{"compound": "orthorhombic AgCu₂TaTe₂S₂", "space_group": "P222", "method": "r2SCAN meta-GGA", "average volume per atom [Å³ per atom]": 25.6}
{"compound": "monoclinic Hf₂N₂Po", "space_group": "C2/c", "system": "start: r²SCAN", "method": "GW (G₀W₀@r²SCAN)", "computed Eg [eV]": 1.74}
{"compound": "cubic Ca₃Sc₂Ti₃O₁₂", "space_group": "Ia3̄d", "method": "r2SCAN meta-GGA", "E_form [eV per atom]": -3.55}
{"compound": "clinopyroxene NaTiSi₂O₆", "method": "r2SCAN meta-GGA", "E_form [eV per atom]": -2.96}
{"compound": "orthorhombic NdCu₄P₂", "space_group": "Pnnm", "method": "DFT-LDA", "average volume per atom [Å³ per atom]": 13.9, "observed": "volume 15.01 Å³/atom (diffraction)"}
{"compound": "(001) tetragonal Ti₄NiCd₂ surface", "space_group": "I4/mmm", "method": "r2SCAN meta-GGA", "vacuum work function [eV]": 3.82}
{"compound": "hexagonal LiFeO₂", "space_group": "P6₃mc", "method": "HSE06 hybrid DFT", "average volume per atom [Å³ per atom]": 9.5}
{"compound": "Ta7Ni18Pd3", "space_group": "Pmmn", "system": "(001) surface", "method": "RPBE", "oxygen adsorption energy calculated with the RPBE functional [eV]": -1.70, "carbon adsorption energy calculated with the RPBE functional [eV]": 2.08, "ΔE_C* − ΔE_O* (RPBE) [eV]": 3.77}
{"compound": "cubic Y₂Ac₃Al₃O₁₂", "space_group": "Ia3̄d", "method": "HSE06 hybrid DFT", "computed lowest direct bandgap [eV]": 4.73}
{"compound": "ZnPSe2S", "space_group": "P-1", "system": "(001) surface", "method": "r2SCAN meta-GGA", "E_vac − E_VBM [eV]": 6.20}
{"compound": "monoclinic PbSn₂WSe₅", "space_group": "Pc", "method": "HSE06+D3", "computed lowest direct bandgap [eV]": 1.01, "computed Eg (with SOC) [eV]": 0.69, "ρ_calc [g/cm^3]": 7.89, "decomposition energy (negative if stable) [meV per atom]": 42}
{"compound": "(110) cubic Cu₂NiAl surface", "space_group": "F4̄3m", "system": "spin-restricted", "method": "r2SCAN meta-GGA", "surface energy [J/m^2]": 1.77}
{"compound": "triclinic In₁₇RuWMo₂O₃₆", "space_group": "P1", "method": "r2SCAN meta-GGA", "net magnetic moment μ [Bohr magnetons per atom]": 0.05}
{"compound": "monoclinic Mn₂GeSi₄O₁₂", "space_group": "C2", "method": "r²SCAN+U+rVV10", "shear modulus [GPa]": 65, "modulus of elasticity in tension [GPa]": 165}
{"compound": "TiRu2OsAl2", "space_group": "P4/mmm", "system": "(113) surface", "method": "RPBE", "nitrogen adsorption energy calculated with the RPBE functional [eV]": -1.21}
{"compound": "orthorhombic AgHgTeI", "space_group": "Pmma", "method": "HSE06+D3", "average volume per atom [Å³ per atom]": 32.4}
{"compound": "PbBiMn2AlO8", "space_group": "C2/m", "method": "r²SCAN+U+rVV10", "shear modulus [GPa]": 48, "modulus of elasticity in tension [GPa]": 123}
{"compound": "(100) monoclinic Nb₂Ni₅Cu surface", "space_group": "Pm", "system": "spin-restricted", "method": "r2SCAN meta-GGA", "surface energy [J/m^2]": 2.46}
{"compound": "orthorhombic NaInH₄", "space_group": "Cmcm", "method": "HSE06 hybrid DFT", "computed lowest direct bandgap [eV]": 5.62, "computed Eg (with SOC) [eV]": 5.21}
{"compound": "monoclinic MoRe₇Al₄", "space_group": "Cm", "method": "r2SCAN meta-GGA", "net magnetic moment μ [Bohr magnetons per atom]": 0.00}
{"compound": "monoclinic Pa₂GeO₆", "space_group": "C2/c", "method": "r2SCAN meta-GGA", "ρ_calc [g/cm^3]": 7.87, "decomposition energy (negative if stable) [meV per atom]": 115, "E_coh [eV per atom]": 6.92}
{"compound": "monoclinic BC₉N₂", "space_group": "Cm", "method": "r²SCAN+U+rVV10", "largest atomic magnetic moment [μ_B]": 0.08, "saturation magnetization [T]": 0.01, "absolute value of the spin polarization at EF [%]": 12}
{"compound": "Sr3Si4Se", "space_group": "Pnma", "method": "HSE06 hybrid DFT", "computed Eg [eV]": 1.79}
{"compound": "tetragonal CoCu₃Al₄", "space_group": "P4/mmm", "method": "r2SCAN meta-GGA", "average formation energy E_f for a vacancy set [eV]": -0.05}